DFT results

ZrMoP2 (space group P-6m2) | PET-OMAD-S (machine-learned potential) | volume: 15.9 Å³ per atom
LaAlO3 (space group I4/mcm) | PET-OMat-S+D3(BJ) (machine-learned potential) | volume: 10.9 Å³ per atom [experiment: LaAlO3 (Pm-3m): volume = 11.11 Å³/atom (diffraction)]